Calculated properties

According to HSE06@PBE, a sheet of W2SSe3 has a computed band gap of 2.19 eV. According to HSE, Sr2ZrTiO6 (strontium zirconium titanium oxide) (space group I4/m) (-0.75% uniaxial strain along [110]) has a computed smallest direct gap of 4.182 eV. According to MACE-MPA-0 (machine-learned potential), Ga2AlN2Sb (space group P3m1) has an energy of formation of -0.47 eV per atom. At the r²SCAN level, VTa2NbN4 (vanadium tantalum niobium nitride) (space group P3m1) (at 1.5 GPa) shows a computed band gap of 0.00 eV. At the LDA level, ScIn2YN4 (scandium indium yttrium nitride) (space group P3m1) shows a hole mass (harmonic mean over directions) of 1.046 m_e. At the SevenNet-l3i5 (machine-learned potential) level, BaPI (space group Cc) (+2.4% biaxial strain in the (100) plane) shows an energy relative to the unstrained cell of 2.873 meV/atom and a mean in-plane stress, positive in tension of 0.456 GPa. At the PBE+D4 level, β-indium(II) selenide (at 1 GPa) (remark: without LO-TO splitting) shows a top optical phonon of 232 cm⁻¹. When InSe (P63/mmc) at ambient pressure is measured, the highest zone-centre phonon is 226.7 cm⁻¹ (single crystal, Raman). At the GGA-PBE level, cadmium metal (Cd) (space group R-3m) shows a density of states within about 0.2 eV of the Fermi level of 0.327 states/eV per atom, an elastic constant C11 of 58.33 GPa, an elastic constant C12 of 39.71 GPa, an elastic constant C13 of 29.88 GPa, an elastic constant C33 of 30.36 GPa and an elastic constant C44 of -2.96 GPa. At the r2SCAN+rVV10 level, O3-NaScO2 (space group R-3m) shows a volume of 11.5 Å³ per atom. As measured, it has a volume of 11.77 Å³/atom (diffraction). According to GGA-PBE, alpha′-Ag3In (space group Pm-3m) has a density of states within about 0.2 eV of the Fermi level of 0.289 states/eV per atom and a mean Fermi velocity of 12.50 10⁵ m/s. At the PBE+D3(BJ) level, TaF5 (space group I4/m) shows a bulk modulus of 21 GPa. According to GGA-PBEsol, Sb2SeTe2 (space group C2/m) (+0.5% biaxial strain in the (001) plane) has an energy relative to the unstrained cell of 0.228 meV/atom and a mean in-plane stress, positive in tension of 0.271 GPa. At the GGA-PBEsol level, B4N3Sb (space group Pmm2) shows an energy of formation of -0.17 eV per atom. At the PBE0@PBE level, Sn5ZnO6 (tin zinc oxide) (space group P4mm) shows a computed smallest direct gap of 2.683 eV. At the GGA-PBEsol level, BiSbSe2Te (space group R3m) shows a hole mass (harmonic mean over directions) of 0.196 m_e. According to GGA-PBE, Pd3Ge2 (palladium germanide) (space group P-6m2) (on the lattice of Ni3Ge2) has a density of states within about 0.2 eV of the Fermi level of 0.315 states/eV per atom. At the r²SCAN level, Ba3SrZr2O8 (barium strontium zirconium oxide) (space group Amm2) (+1.5% uniaxial strain along [001]) shows a longest distance from Ba to its first shell of neighbours of 2.949 Å and a mean transverse strain of -0.349 %. At the rSCAN level, vanadium(II) oxide (VO) (space group I4/mmm) (at 4 GPa) shows a largest spin moment on one atom of 2.484 μB. At the GGA-PBEsol level, wurtzite ZnTe (space group P63mc) (+1.5% biaxial strain in the (0001) plane) shows an energy relative to the unstrained cell of 3.898 meV/atom and a mean in-plane stress, positive in tension of 1.516 GPa. According to GGA-PBE, Pb2TlNbO6 (lead thallium niobium oxide) (space group Amm2) (remark: doubtful) has a hole mass (harmonic mean over directions) of 1.027 m_e. At the PET-OMat-S (machine-learned potential) level, intermetallic Mo3Ti (space group Pm-3n) shows a longitudinal speed of sound in a polycrystal of 6.086 km/s, a transverse speed of sound in a polycrystal of 3.194 km/s and an elastic Debye temperature of 421.8 K. At the SevenNet-l3i5 (machine-learned potential) level, MgZnSe2 (magnesium zinc selenide) (space group P3m1) (+0.75% uniaxial strain along [0001]) shows an energy relative to the unstrained cell of 0.310 meV/atom and a uniaxial stress, positive in tension of 0.524 GPa. According to GGA-PBEsol, NbAlN2 (niobium aluminum nitride) (space group P-3m1) (+1.2% biaxial strain in the (0001) plane) has a computed band gap of 0.00 eV. At the PET-OMat-S (machine-learned potential) level, Nb2CIn MAX phase shows a volume of 16.1 Å³ per atom.